Computed values

CsRbCl2 in P-3m1 by DFT-PBE → calculated lowest direct band-gap energy E_dir 5.019 eV
Ga2AlBAs4 in P3m1 by hybrid DFT (HSE06) → calculated lowest direct band-gap energy E_dir 0.603 eV
ZrSiC2(11-20) slab in P3m1, 8.2 Å film by DFT (r2SCAN) (remark: doubtful: the cells may differ in a second way, such as a distortion that only some of them made, so their differences needn't come from the stated change) → calculated lowest direct band-gap energy E_dir 0.733 eV
In3GaP2As2 in Cm by HSE06@PBE → calculated lowest direct band-gap energy E_dir 0.873 eV
CuPt-type In0.5Al0.5P(11-20) slab, 6.0 Å film by DFT-PBE → calculated lowest direct band-gap energy E_dir 0.634 eV; vs expt.: In0.5Al0.5P (alloy, F-43m): smallest direct gap 2.61 eV (film, 6e+17 carriers per cm³, p-type cladding layer in laser structure, photoreflectance)
brookite TiO2 in Pbca by hybrid DFT (HSE06) → calculated lowest direct band-gap energy E_dir 3.858 eV; vs expt.: band gap 3.2 eV (brookite, direct)
AlBAs2 in R3m by GLLB-SC → calculated lowest direct band-gap energy E_dir 0.760 eV
LaAlO3 in I4/mcm, (100) surface, 5.4 Å film by DFT (LDA) → calculated lowest direct band-gap energy E_dir 3.672 eV; vs expt.: bulk LaAlO3 (perovskite, R-3c): band gap 5.6 eV
argutite (GeO2), (101) surface, 12.1 Å film by HSE06@PBE → calculated lowest direct band-gap energy E_dir 3.633 eV; vs expt.: bulk GeO2 (rutile, P42/mnm): band gap 4.68 eV (10 K, optical absorption)
ordered W0.5Mo0.5O3 in Amm2 by PBE0@PBE → calculated lowest direct band-gap energy E_dir 3.085 eV
ordered W0.5Mo0.5Se2 in C2/m by rVV10 → calculated lowest direct band-gap energy E_dir 1.185 eV; vs expt.: W0.5Mo0.5Se2 (alloy, P63/mmc): smallest direct gap 1.6 eV (80 K, reflectance)
Ga2Te2ClI in P2/m by HSE06@PBE → calculated lowest direct band-gap energy E_dir 2.391 eV